Simulation summary

## Nb₃TeBr₄Cl₃ (P3m1)
r2SCAN+rVV10 results
magnetic moment: 0.00 μB per atom

## CsAgTe₂ (P4/nmm)
r²SCAN results
average volume per atom: 36.4 Å^3/atom

## ThAl4C4 (I4/m)
r²SCAN results
crystal density: 5.72 g cm⁻³
formation energy ΔEcp relative to the most competing phases: -28 meV/atom
E_coh: 5.98 eV per atom

## Rb2ThI6 (Fm-3m)
HSEsol results
average volume per atom: 46.8 Å^3/atom

## TlRa₂SbO₆ (Fm3̄m)
r²SCAN results
average volume per atom: 15.4 Å^3/atom

## K₂LiYH₅ (P4/nmm)
GGA-PBE results
crystal density: 2.18 g cm⁻³
formation energy ΔEcp relative to the most competing phases: 21 meV/atom
E_coh: 2.50 eV per atom
DOS at the Fermi level: 0.09 per eV per atom

## Li₆CS (P4/mmm)
r2SCAN+rVV10 results
average volume per atom: 10.7 Å^3/atom

## Na3Cu4O8 (P-1)
r²SCAN results
ΔEf: -0.98 eV per atom

## Zr₄AlSi (P4/mcc)
r²SCAN results
ΔEf: -0.59 eV per atom

## CsAg2As (I41/amd)
r2SCAN+rVV10 results
magnetic moment: 0.00 μB per atom

## Li4NbSe2Br3 (P-6m2)
HSE06+D3 results
ΔEf: -1.54 eV per atom

## SrAlSbTe₄ (P1̄)
r²SCAN results
ΔEf: -0.75 eV per atom

## Na₃AlAs₂ (Ibam)
r²SCAN results
ΔEf: -0.66 eV per atom

## BaSrTc₂O₆ (P4/mmm)
r²SCAN results
computed band-gap energy: 1.53 eV

## skutterudite LaRu₄P₁₂
r²SCAN results
crystal density: 5.75 g cm⁻³
formation energy ΔEcp relative to the most competing phases: -9 meV/atom
E_coh: 4.88 eV per atom
DOS at the Fermi level: 0.26 per eV per atom

## BaCdTl (Pnma)
r²SCAN results
magnetic moment: 0.00 μB per atom

## AgBS₂ (P4̄m2)
HSEsol results
computed band-gap energy: 2.04 eV

## LiNiTiO4 (Imma)
r2SCAN+U results
average volume per atom: 10.1 Å^3/atom

## Pr₂ZnO₄ (Cmce)
r²SCAN results
remark: 4f levels left out
computed minimum direct energy gap: 2.07 eV

## EuCdSi (P6₃mc)
r²SCAN results
shear modulus G: 34.2 GPa
tensile modulus: 84 GPa

## BaZnPb (P6₃/mmc)
r²SCAN results
magnetic moment: 0.00 μB per atom

## CoTa2O6 (P42/mnm)
r2SCAN+U results
computed minimum direct energy gap: 3.17 eV
measured: optical gap 3.22 eV (taking the gap as direct, at an unstated temperature, by diffuse reflectance, on a powder)

## OsAsTe (P21212)
HSE results
computed minimum direct energy gap: 1.49 eV

## AgAl₅S₈ (F4̄3m)
GGA-PBEsol results
magnetic moment: 0.00 μB per atom

## Rb2IrF6 (P-3m1)
GGA-PBE results
magnetic moment: 0.11 μB per atom

## ordered GaSe₀.₅S₀.₅ (R3m)
GGA-PBE results
ΔEf: -0.62 eV per atom

## ZnBeS₂ (P4₁2₁2)
GGA-PBE results
computed band-gap energy: 3.44 eV

## NaSnP (P6₃mc)
r²SCAN results
average volume per atom: 25.6 Å^3/atom

## Ac2NiVO6 (C2/m)
r2SCAN+U results
crystal density: 8.81 g cm⁻³
formation energy ΔEcp relative to the most competing phases: -10 meV/atom

## LuPb (Pm3̄m)
r²SCAN results
crystal density: 11.71 g cm⁻³
formation energy ΔEcp relative to the most competing phases: 180 meV/atom
E_coh: 3.91 eV per atom
DOS at the Fermi level: 0.74 per eV per atom

## Cu₂GeSe₃ (copper germanium selenide) (Cm)
r²SCAN results
average volume per atom: 21.8 Å^3/atom
measured: Cu2GeSe3 (Cc): volume 21.48 Å³/atom (293 K, diffraction)

## BeB₂S₄ (I4̄)
HSE results
computed minimum direct energy gap: 3.30 eV